First-principles data

compound, space group, case, theory, remark, result, measured
HfV3Si8, Amm2, +0.75% uniaxial strain along [001], rSCAN, -, density of states within about 0.4 eV of the Fermi level 0.469 states/eV per atom, -
BN, "Fmm2, No. 42", under uniaxial strain of -3% in the [010] direction, LDA, -, volume 8.5 Å³ per atom, unstrained BN (F-43m): volume 5.91 Å³/atom (diffraction)
AlSb, F-43m, +0.5% uniaxial strain along [111], r²SCAN, -, hole mass (harmonic mean over directions) 0.203 m_e, unstrained AlSb (F-43m): hole mass 0.4 m_e
MoRu9, "P-6m2, No. 187", -1.5% biaxial strain parallel to (0001), r²SCAN, -, "density of states within about 0.2 eV of the Fermi level 0.810 states/eV per atom; mean in-plane stress, positive in tension -11.03 GPa", -
ZrO2, "Pca21, No. 29", "-3.6% equibiaxial strain in (100), other strain components zero", GGA-PBE, doubtful, hole mass (harmonic mean over directions) 1.739 m_e, -
YScIn2N4, "Cm, No. 8", applied [001]–[010] shear of +1.5%, r²SCAN, -, mean electron mass 0.18 electron masses, -
Ga3AsSb2, "P3m1, No. 156", under uniaxial strain of +2.4% in the [1-100] direction, GGA-PBEsol, -, volume 26.9 Å³ per atom, -
Au3Sn, "Fm-3m, No. 225", with the lattice vectors of Au3Pb, GGA-PBEsol, -, lowest optical phonon at the zone centre (negative if imaginary) 66.69 cm⁻¹, -
Sn4Pb4C5Ge3, P3m1, -, GGA-PBE, -, density of states within about 0.4 eV of the Fermi level 0.295 states/eV per atom, -
θ-CuGa2, P4/mmm, "+4.5% biaxial strain in the (001) plane, other dimensions held", LDA, doubtful, energy relative to the unstrained cell 33.10 meV/atom, -
In4AsPN2, "P-42m, No. 111", -, GGA-PBEsol, -, energy of formation 0.06 eV per atom, -
W2MoReS8, "Pmm2, No. 25", "ε = +1.5% along [100], all other strain components zero", PBE+D3(BJ), -, "density of states within about 0.4 eV of the Fermi level 0.242 states/eV per atom; energy relative to the unstrained cell 2.397 meV/atom; uniaxial stress, positive in tension 2.739 GPa", -
PtAs2O6, "P-31m, No. 162", -, LDA, -, calculated band gap 0.00 eV, -
SnTe, "F-43m, No. 216", -, r²SCAN, doubtful: it includes the strain energy of another functional's geometry, energy relative to the Cmcm structure 282.3 meV/atom, -
Ru5Co4Ni, "P4/mmm, No. 123", -, GGA-PBE, -, calculated band gap 0.00 eV, -
WReTe4, "P-6m2, No. 187", -, LDA, -, density of states within about 0.2 eV of the Fermi level 0.608 states/eV per atom, -
K2MnO3, "Cmcm, No. 63", -, PBE+U, -, net moment 0.00 μB per atom, -
BiAlO3, I4/mcm, -, GGA-PBE, -, hole mass (harmonic mean over directions) 1.506 m_e, -
HfSiCSn, Pmm2, -, vdW-DF-cx, -, energy of formation 0.41 eV per atom, -
NaSb, "P63/mmc, No. 194", starting from the NiAs-type structure, optB88-vdW, doubtful, density of states within about 0.2 eV of the Fermi level 0.561 states/eV per atom; mean Fermi velocity 3.350 10⁵ m/s, -
Co3N, P6322, -, GGA-PBE, -, volume 9.7 Å³ per atom, -
hcp Li, P63/mmc, -, GGA-PBEsol, -, density of states within about 0.4 eV of the Fermi level 0.469 states/eV per atom; energy relative to the fcc structure 0.52 meV/atom, -
CdZnTe2, P-4m2, -, HSE06@PBE, -, calculated smallest direct gap 1.730 eV, -
LaSb5O12, "R-3m, No. 166", +2.4% biaxial strain parallel to (0001), GGA-PBEsol, doubtful, hole mass (harmonic mean over directions) 2.029 m_e, -
chalcopyrite CuGaTe2, -, -, GGA-PBE, -, volume 28.3 Å³ per atom, -
γ-CuBr, "F-43m, No. 216", +1% biaxial strain parallel to (111), GGA-PBE, without LO-TO splitting, top optical phonon 116 cm⁻¹, "unstrained CuBr (F-43m): highest zone-centre phonon 138 cm⁻¹ (single crystal, 80 K, Raman)"
ScIn2GaN4, "P3m1, No. 156", under 7.5 GPa pressure, GGA-PBE, -, lowest optical phonon at the zone centre (negative if imaginary) 62.26 cm⁻¹, -
Na2MgPb, "P63/mmc, No. 194", -, HSE, -, calculated band gap 0.00 eV, "band gap 0 eV (metallic, no gap)"
WSSe, "P3m1, No. 156", under uniaxial strain of +0.75% in the [11-20] direction, GFN1-xTB (tight binding), -, volume 18.0 Å³ per atom, -
SnSi9, "I-4m2, No. 119", under uniaxial strain of -1% in the [001] direction, PBE0, -, calculated smallest direct gap 1.444 eV, -
RbMg2AsSe, "I-4m2, No. 119", -, GGA-PBEsol, -, density 3.010 g/cm³; mean distance to the nearest neighbour 2.671 Å; lattice constant a 4.665 Å; mean distance from the Mg site to its 3 nearest neighbours 2.566 Å, -
Co4Al3Fe, "P4/mmm, No. 123", ordered P4/mmm structure with 50% unlike-atom pairs, SevenNet-0 (machine-learned potential), -, energy relative to the Im-3m order -24.05 meV/atom, -